Computed values

RbCuMnS2 in I-4m2, -1.5% biaxial strain in the (001) plane
functional: DFT-PBEsol
largest spin moment on one atom: 3.985 μB

OsRu3B8 in Amm2
functional: DFT (r2SCAN)
theoretical band gap: 0.00 eV

LaScTa2O8 in Cm, +1% strain applied along the [100] axis
functional: BLYP
mean electron mass: 1.53 electron masses

molybdenum disulfide, 2D sheet
functional: SCAN
ionization potential: 6.17 eV

Ga2NP in P3m1
functional: DFT-PBE
density of states within about 0.2 eV of the Fermi level: 0.084 states/eV per atom

TiMoS4 in Pm
functional: DFT (r2SCAN)
density of states within about 0.2 eV of the Fermi level: 0.518 states/eV per atom

Ga4Al3N4Sb3 in Cm
functional: MACE-MPA-0 (machine-learned potential)
remark: doubtful: it relaxed to a cell whose proportions differ from the given one's by over 8%
volume: 17.1 Å³ per atom

AlNO4 in P3121
functional: DFT-PBEsol
volume: 9.8 Å³ per atom

Nb4Zn3In6Si3 in Pmm2
functional: DFT-PBEsol
density: 8.009 g/cm³
mean distance to the nearest neighbour: 2.729 Å
lattice constant a: 3.858 Å
lattice constant b: 7.787 Å
lattice constant c: 9.253 Å
mean distance from the In site to its 12 nearest neighbours: 2.944 Å

HfTaN in Pmn21, Pmn21 ordering, 50% unlike pairs
functional: optB88-vdW
theoretical band gap: 0.00 eV

Hf3ZrO8 in P-4m2, (001) in-plane biaxial strain of -1.2%
functional: DFT-PBE
mean electron mass: 1.11 electron masses

KCdI3 in Pm-3m
functional: CHGNet 0.3.0 (machine-learned potential)
lowest optical phonon at the zone centre (negative if imaginary): -41.31 cm⁻¹

Ba2S3 in I41md, +4.5% uniaxial strain along [001]
functional: HSE06@PBE
theoretical smallest direct gap: 2.587 eV

Sn2OF2 in C2/m, +1% biaxial strain in the (001) plane, other dimensions held
functional: rev-vdW-DF2
energy relative to the unstrained cell: 0.005 meV/atom
mean in-plane stress, positive in tension: 0.470 GPa

NaSb in P4/mmm
functional: DFT-PBE
mean Fermi velocity: 10.55 10⁵ m/s

indium(I) bromide in Cmcm, +2% strain applied along the [100] axis
functional: HSE06@PBE
theoretical band gap: 1.39 eV
measured: unstrained InBr (Cmcm): band gap = 2.13 eV (single crystal, 2 K, wavelength-modulated absorption)

zinc silicon nitride in R3m, (0001) in-plane biaxial strain of -2.4%
functional: DFT (r2SCAN)
theoretical band gap: 1.27 eV

Sr2CrCoO6 in P4/mmm
functional: PET-OMat-S (machine-learned potential)
shear modulus (Hill average): 64.77 GPa
Young's modulus (Hill average): 166.1 GPa
elastic constant C11: 175.8 GPa
elastic constant C12: 121.5 GPa
elastic constant C13: 93.69 GPa
elastic constant C33: 177.4 GPa

Ga3AlS6 in Cm
functional: DFT-PBE
volume: 19.6 Å³ per atom

hexagonal diamond silicon in P63/mmc
functional: spline MEAM (force field)
shear modulus (Hill average): 51.96 GPa
Young's modulus (Hill average): 133.4 GPa
energy relative to the diamond structure: -9.25 meV/atom
Poisson's ratio (Hill average): 0.284
Vickers hardness (empirical estimate): 7.846 GPa
longitudinal speed of sound in a polycrystal: 8.597 km/s
measured: Si (Fd-3m): shear modulus = 63.7 GPa (300 K), Young's modulus = 160 GPa (300 K, nominal value); Si (cubic, Fd-3m): Poisson's ratio = 0.28; Si (diamond structure, Fd-3m): longitudinal speed of sound = 8433 m/s; Si (diamond, Fd-3m): Knoop hardness = 1150 kgf/mm² (300 K)

molybdenum ditelluride, 2D sheet
functional: DFT-PBE
theoretical band gap: 1.08 eV

MgZn5O6 in P3m1, +2% strain applied along the [1-100] axis
functional: DFT (r2SCAN)
energy relative to the unstrained cell: 1.761 meV/atom
uniaxial stress, positive in tension: 2.559 GPa

CdHgS2 in R3m, +1% strain along [11-20], no Poisson relaxation
functional: Stillinger-Weber (force field)
energy relative to the unstrained cell: 0.879 meV/atom
uniaxial stress, positive in tension: 1.104 GPa

C14 TiMn2, -3% strain applied along the [1-100] axis
functional: rSCAN
density of states within about 0.4 eV of the Fermi level: 1.158 states/eV per atom